Calculated properties

Calculations on NbO2 [C2/m] (+1.5% biaxial strain in the (001) plane) with PET-OMAD-S (machine-learned potential) yield a mean atomic volume of 14 Å^3/atom. In experiments on unstrained NbO2 (I41/a), the volume is 11.59 Å³/atom (diffraction). Calculations on rock-salt strontium sulfide (+3.6% biaxial strain in the (110) plane) with PBE+D3 yield a mean atomic volume of 29 Å^3/atom. In experiments on unstrained SrS (Fm-3m), the volume is 27.27 Å³/atom (diffraction). With GFN1-xTB (tight binding), we obtain for NiCo3Si8 [R-3m] (-1% uniaxial strain along [1-100]) a mean atomic volume of 14 Å^3/atom. With PBE, we obtain for gamma′-tetranickel nitride (+1% biaxial strain in the (110) plane) a mean atomic volume of 11 Å^3/atom.